Simulation summary

When CoAs2 (space group Pnnm) is calculated with PBEsol (remark: doubtful: it includes the strain energy of another functional's geometry), the formation enthalpy is -0.36 eV/atom. When it is measured, the formation enthalpy is -22 kcal/mol (marcasite, 298 K).
We ran r²SCAN on AlInPt (space group F-43m) and found that its formation enthalpy is -0.70 eV/atom.
We ran PET-OMAD-S (machine-learned potential) on Cd2Hg2SeSTe2 (space group Pmm2) and found that its formation enthalpy is -0.30 eV/atom.
We ran PW91 on ReSrO3 (space group P63mc) (remark: doubtful: it includes the strain energy of another functional's geometry) and found that its formation enthalpy is -1.93 eV/atom.
We ran PBEsol on NaAuSe (space group P4/nmm) and found that its formation enthalpy is -0.29 eV/atom.
When MoWS3Se (space group P3m1) is calculated with LDA, the formation enthalpy is -0.94 eV/atom.
When GeInSbSe4 (space group I-4m2) is calculated with PBEsol, the formation enthalpy is -0.24 eV/atom.
When h-boron nitride (space group P63/mmc) is calculated with PET-MAD-S 1.6 (machine-learned potential) (remark: doubtful: it includes the strain energy of another functional's geometry), the formation enthalpy is -1.40 eV/atom. When BN (P63/mmc) is measured, the formation enthalpy is -254.4 kJ/mol (hexagonal, 298 K).
When RbKMg2F6 (space group Fm-3m) is calculated with vdW-DF2, the formation enthalpy is -3.68 eV/atom.
We ran PBE on 18R-zinc sulfide (initial symmetry R3m, configuration 1) and found that its formation enthalpy is -0.80 eV/atom. Experimentally, ZnS (F-43m) has a formation enthalpy of -206.1 kJ/mol.
When GeBiGa3Te7 (space group P3m1) is calculated with rVV10, the formation enthalpy is -0.14 eV/atom.
When Sn2GeSiO8 (space group C2/m) is calculated with WC (remark: doubtful: it includes the strain energy of another functional's geometry), the formation enthalpy is -1.90 eV/atom.
When AgMn3NbO6 (space group R-3c) is calculated with PBE+U, the formation enthalpy is -1.93 eV/atom.
We ran PBE+U on Li3Mn3O4F4 (space group C2/m) and found that its formation enthalpy is -2.56 eV/atom.
When CrPO5 (space group P4/n) is calculated with PBEsol, the formation enthalpy is -2.02 eV/atom.
We ran PBE+D3(BJ) on Ti2SiO2 (space group I-4m2) and found that its formation enthalpy is -1.55 eV/atom.
When Ge2STe (space group P4/mmm) is calculated with PBE, the formation enthalpy is -0.04 eV/atom.
When Al2Cu2Ag2Au3 (space group P3m1) is calculated with r²SCAN (remark: doubtful: it includes the strain energy of another functional's geometry), the formation enthalpy is -0.13 eV/atom.
We ran PBE+D3 on BiSbSe3 (space group C2/m) (remark: doubtful: it includes the strain energy of another functional's geometry) and found that its formation enthalpy is -0.28 eV/atom.
We ran PBE+U on Co2FeO4 (space group Imma) and found that its formation enthalpy is -1.49 eV/atom.
We ran PET-MAD-S 1.6 (machine-learned potential) on a two-dimensional (2D) nanosheet of TiWTe4 and found that its formation enthalpy is -0.39 eV/atom.
We ran PET-OMat-S (machine-learned potential) on cubic Cs3Sb (space group Fm-3m) and found that its formation enthalpy is -0.34 eV/atom.
We ran rev-vdW-DF2 on Mo2S3Se (space group Cm) (remark: doubtful: it includes the strain energy of another functional's geometry) and found that its formation enthalpy is -0.93 eV/atom.
We ran PBEsol on Pb2BiLiO6 (space group P4/mmm) (remark: doubtful: it includes the strain energy of another functional's geometry) and found that its formation enthalpy is -0.84 eV/atom.
We ran PET-MAD-S 1.6 (machine-learned potential) on BaSrGa8 (space group C2/m) and found that its formation enthalpy is -0.51 eV/atom.
We ran LAK on Y3AlN4 (space group R-3m) (remark: doubtful: it includes the strain energy of another functional's geometry) and found that its formation enthalpy is -1.54 eV/atom.
We ran PBEsol on NaBiTe2 (space group I41/amd) and found that its formation enthalpy is -0.48 eV/atom.
We ran MACE-MPA-0 (machine-learned potential) on WHfCAl (space group R3m) and found that its formation enthalpy is -0.37 eV/atom.
When Ta2YLuO8 (space group C2) is calculated with PBE, the formation enthalpy is -3.23 eV/atom.
When GeBiSbS4 (space group I-4m2) is calculated with LDA, the formation enthalpy is -0.24 eV/atom.
We ran PBEsol on TiTaRu2 (space group P4/mmm) and found that its formation enthalpy is -0.53 eV/atom.
When CoGeTe2 (space group C2/m) is calculated with MACE-MPA-0 (machine-learned potential), the formation enthalpy is 0.04 eV/atom.